1. alpha-O8V2Zn3: HSE06 calculated band gap 4.33 eV [experimental value: band gap = 2.96 eV (powder, UV-vis absorption edge with integrating sphere)]
2. BaHo2O4 (Pnma): r2SCAN formation energy from the elements -3.64 eV/atom
3. HfO3Pb (Ima2, #46): r²SCAN with spin-orbit coupling VB-edge spin splitting Δv from r2SCAN 11 meV, αR (VBM, r2SCAN) 0.35 eV Å, fraction of the valence-band-edge spin texture along a single axis (r2SCAN) 90 %, overall weight of one spin axis in the VB-edge spin texture with the r2SCAN meta-GGA 90 %, CB-edge spin splitting Δc from r2SCAN 0.000 meV
4. AlGa2H18La3 (P-3, #147): r2SCAN formation energy from the elements -0.33 eV/atom